Calculations on the hafnium titanium selenide HfTi₃Se₈ [#12] (+1.5% biaxial strain in the (001) plane) with TPSS (remark: doubtful: the average over energy may be far from the value at the Fermi level itself, and can even change the other way) yield a density of states within about 0.4 eV of the Fermi level of 0.274 states/eV per atom.

Calculations on Lu2Co3NiSi4 [Ibam] (Ibam order with 25% unlike pairs) with HISS yield a density of states within about 0.4 eV of the Fermi level of 0.257 states/eV per atom.

With HSE06, we obtain for intermetallic YCoNi₃Sn₆ [#8] a density of states within about 0.4 eV of the Fermi level of 0.377 states/eV per atom.

Calculations on Si₇C₅Ge₂ [#160] with BEEF-vdW yield a density of states within about 0.4 eV of the Fermi level of 0.185 states/eV per atom.

Calculations on Mn3Pt [P-4m2] (-1.6% uniaxial strain along [100]) with r2SCAN yield a density of states within about 0.4 eV of the Fermi level of 0.617 states/eV per atom and a largest spin moment on one atom of 3.484 μB. As measured, unstrained Mn3Pt (Pm-3m) has an ordered moment of 3 μB (for Mn, 77 K, neutron powder diffraction).

Calculations on intermetallic SrPtAl [#198] (on the lattice of SrPtGa) with LAK yield a density of states within about 0.4 eV of the Fermi level of 0.472 states/eV per atom.

With r2SCAN, we obtain for the yttrium telluride Y₈Te₃ [#12] (+2% biaxial strain in the (100) plane) a density of states within about 0.4 eV of the Fermi level of 0.969 states/eV per atom, an energy relative to the unstrained cell of 7.762 meV/atom and a mean in-plane stress, positive in tension of 1.948 GPa.

Calculations on Cu3AgAl3 [P1] (P1 order with 50% unlike pairs) with vdW-DF2 yield a density of states within about 0.4 eV of the Fermi level of 0.304 states/eV per atom.

Calculations on the tantalum molybdenum selenide TaMo₃Se₈ [#187] (+1.6% biaxial strain in the (0001) plane) with GFN1-xTB (tight binding) (remark: doubtful: it relaxed to a cell whose proportions differ from the given one's by over 8%) yield a density of states within about 0.4 eV of the Fermi level of 0.340 states/eV per atom, an energy relative to the unstrained cell of 5.085 meV/atom and a mean in-plane stress, positive in tension of 2.439 GPa.

With HSE12s, we obtain for the manganese cobalt silicide Mn₅CoSi₆ [#71] (remark: not the ground state) a density of states within about 0.4 eV of the Fermi level of 0.337 states/eV per atom, a spin polarisation near the Fermi level of -10.72 % and a largest spin moment on one atom of 4.138 μB.

With r2SCAN, we obtain for intermetallic RhIn₂ [#62] a density of states within about 0.4 eV of the Fermi level of 0.355 states/eV per atom and an energy relative to the Fm-3m structure of -2.07 meV/atom.

Calculations on intermetallic IrPb [#63] with PBEsol yield a density of states within about 0.4 eV of the Fermi level of 0.621 states/eV per atom, a shear modulus (Hill average) of 49.61 GPa, a Young's modulus (Hill average) of 133.7 GPa, a Poisson's ratio (Hill average) of 0.348, a longitudinal speed of sound in a polycrystal of 3.643 km/s and a transverse speed of sound in a polycrystal of 1.760 km/s.

Calculations on Zr₂MnIr₂CuAl₂ [#42] (+2.25% biaxial strain in the (100) plane, other dimensions held) with PBEsol yield a density of states within about 0.4 eV of the Fermi level of 0.567 states/eV per atom, an energy relative to the unstrained cell of 18.83 meV/atom and a mean in-plane stress, positive in tension of 8.687 GPa.

Calculations on the titanium iridium silicide TiIrSi [#62] (+0.5% uniaxial strain along [001]) with PBEsol yield a density of states within about 0.4 eV of the Fermi level of 0.645 states/eV per atom, an energy relative to the unstrained cell of 0.330 meV/atom and a uniaxial stress, positive in tension of 1.530 GPa.

With r2SCAN, we obtain for Sc4ZrO [C2/c] (+1.5% uniaxial strain along [100]) a density of states within about 0.4 eV of the Fermi level of 1.069 states/eV per atom, an energy relative to the unstrained cell of 1.688 meV/atom and a uniaxial stress, positive in tension of 1.819 GPa.

With MVS, we obtain for IrNi3Cu2 [P-3m1] a density of states within about 0.4 eV of the Fermi level of 0.908 states/eV per atom, a spin polarisation near the Fermi level of -63.23 % and a largest spin moment on one atom of 0.988 μB.

With LDA, we obtain for the vanadium oxide VO [#166] (started as R-3m) a density of states within about 0.4 eV of the Fermi level of 0.693 states/eV per atom.

Calculations on NaLaNiCuAs₂ [#187] (+1.6% biaxial strain in the (0001) plane) with r2SCAN+SOC yield a density of states within about 0.4 eV of the Fermi level of 0.548 states/eV per atom.

With r2SCAN, we obtain for Y₆AsP₄Bi [#12] a density of states within about 0.4 eV of the Fermi level of 0.106 states/eV per atom.

With HSE06, we obtain for the zirconium niobium carbide Zr₅NbC₅ [#12] (+1.5% uniaxial strain along [001]) a density of states within about 0.4 eV of the Fermi level of 0.258 states/eV per atom, an energy relative to the unstrained cell of 3.582 meV/atom and a uniaxial stress, positive in tension of 5.566 GPa.

Calculations on intermetallic SrAuAl [#62] with PBEsol yield a density of states within about 0.4 eV of the Fermi level of 0.486 states/eV per atom.

With HSE06, we obtain for the yttrium silicide YSi₃ [#139] a density of states within about 0.4 eV of the Fermi level of 0.306 states/eV per atom, a shear modulus (Hill average) of 55.40 GPa, a Young's modulus (Hill average) of 139.2 GPa, an elastic constant C11 of 164.7 GPa, an elastic constant C12 of 57.38 GPa and an elastic constant C13 of 57.50 GPa.

Calculations on intermetallic Pt₃Ir₂PdNi₆ [#25] with r2SCAN yield a density of states within about 0.4 eV of the Fermi level of 1.118 states/eV per atom, a spin polarisation near the Fermi level of -46.11 % and a largest spin moment on one atom of 0.879 μB.

Calculations on the iron tin silicide Fe₅Sn₂Si [#65] with PBEsol (remark: not the ground state) yield a density of states within about 0.4 eV of the Fermi level of 1.029 states/eV per atom, a spin polarisation near the Fermi level of 14.47 % and a largest spin moment on one atom of 2.590 μB.